DFT results

Within GW (G0W0@PBE), tetragonal Al4AsSb3 (P-4m2) is found to have a theoretical band gap of 1.49 eV.
Within DFT (PBEsol), w-BN is found to have a theoretical band gap of 4.95 eV. Measurements on BN (hexagonal, P63/mmc) find a band gap of 5.8 eV (298 K).
Within DFT (PBE), SiC (P3m1) is found to have a theoretical band gap of 0.60 eV. As measured, SiC (4H, P63mc) has a band gap of 3.25 eV (298 K).
tetragonal B2NP (P-4m2) ((001) in-plane biaxial strain of -1.5%) was studied in PBE0@PBE, where its theoretical band gap equals 2.68 eV.
Within PW91+SOC, NaTaN2 (R-3m) is found to have a theoretical band gap of 1.22 eV.
Within LAK, half-Heusler LiGaSi is found to have a theoretical band gap of 0.80 eV.
Within HSE06 hybrid DFT, LuCuS2 (P3m1) is found to have a theoretical band gap of 2.33 eV.
c-BP was studied in DFT-LDA, where its theoretical band gap equals 1.16 eV. Experimentally, it has a band gap of 2.0 eV (zinc blende).
zinc-blende ZnS (F-43m) (+0.75% uniaxial strain along [111]) was studied in DFT (PBEsol), where its theoretical band gap equals 2.06 eV. Experimentally, unstrained ZnS (zincblende, F-43m) has a band gap of 3.54 eV (300 K, direct).
layered LiCoO2 (under 6 GPa pressure) was studied in HSE06 hybrid DFT, where its theoretical band gap equals 4.19 eV.
hexagonal NaAuTe (P63/mmc) was studied in r2SCAN meta-GGA, where its theoretical band gap equals 0.00 eV.
Within GW (G0W0@PBE), antifluorite Li2Se (Fm-3m) is found to have a theoretical band gap of 4.41 eV.
Within HSE06 hybrid DFT, KLiTe (P4/nmm) is found to have a theoretical band gap of 3.03 eV.
GaAlSb2 (I-42d) was studied in DFT-LDA, where its theoretical band gap equals 0.57 eV.
trigonal ScInN2 (P3m1) ((0001) biaxial strain, ε∥ = +3.6%, ε⊥ = 0) was studied in HSE06 hybrid DFT, where its theoretical band gap equals 2.14 eV.
Within DFT (PBEsol), famatinite (Cu3SbS4) (under 12 GPa pressure) is found to have a theoretical band gap of 0.00 eV. As measured, Cu3SbS4 (famatinite, I-42m) at ambient pressure has a band gap of 0.74 eV (298 K).
tetragonal TaSiAs (P4/nmm) was studied in AM05, where its theoretical band gap equals 0.00 eV.
Within HSE06 hybrid DFT, chalcopyrite Ga2PAs is found to have a theoretical band gap of 2.12 eV. As measured, Ga2PAs (alloy, F-43m) has a band gap of 2.0 eV (300 K).
Within DFT (PBEsol), L12 Pt3Sn (Pm-3m) is found to have a theoretical band gap of 0.00 eV.
cubic TiMo (Pm-3m) was studied in optB88-vdW, where its theoretical band gap equals 0.00 eV.
tetragonal SrFI (P4/nmm) was studied in HSE06@PBE, where its theoretical band gap equals 5.48 eV.
GaSb (+0.75% [111] uniaxial strain) was studied in PBE0, where its theoretical band gap equals 1.49 eV. When unstrained GaSb (ZnS type, F-43m) is measured, the band gap is 0.7 eV (298 K).
cubic CsAu (Pm-3m) was studied in DFT-LDA, where its theoretical band gap equals 0.79 eV. As measured, it has an optical gap of 2.6 eV (CsCl type, 298 K).
Within DFT (PBE), trigonal Nb2ZrCN2 (P3m1) is found to have a theoretical band gap of 0.00 eV.
Within SCAN, zinc-blende GaP (F-43m) is found to have a theoretical band gap of 1.89 eV. As measured, it has a band gap of 2.27 eV.
cubic BAs was studied in GW (G0W0@PBEsol), where its theoretical band gap equals 1.67 eV. Measurements on it find a band gap of 1.82 eV (cubic (zinc blende), single crystal, 300 K, UV-visible absorption).
cubic perovskite BaSnO3 (under 5 GPa pressure) was studied in PW91, where its theoretical band gap equals 1.23 eV. In experiments on BaSnO3 (cubic perovskite, Pm-3m) at ambient pressure, the band gap is 2.99 eV (single crystal, 297 K, indirect, optical transmission).
Within DFT (PBEsol), Cr3Ge (Pm-3n) is found to have a theoretical band gap of 0.00 eV. In the lab, it shows a band gap of 0 eV (A15, a metal, no gap).
cubic CoB (Pm-3m) was studied in DFT (PBE), where its theoretical band gap equals 0.00 eV. As measured, CoB (Pnma) has a band gap of 0 eV (a metal, no gap).
tetragonal AlBP2 (P-4m2) was studied in r2SCAN meta-GGA, where its theoretical band gap equals 0.96 eV.
Within r2SCANh, rock-salt SrS (Fm-3m) (+1.5% shear strain between [001] and [110]) is found to have a theoretical band gap of 3.40 eV. Experimentally, unstrained SrS (face-centred cubic, Fm-3m) has a band gap of 4.3 eV.
zinc-blende CdTe (F-43m) was studied in PBE0@PBE, where its theoretical band gap equals 2.19 eV. Experiment gives it a band gap of 1.5 eV (sphalerite, at Γ).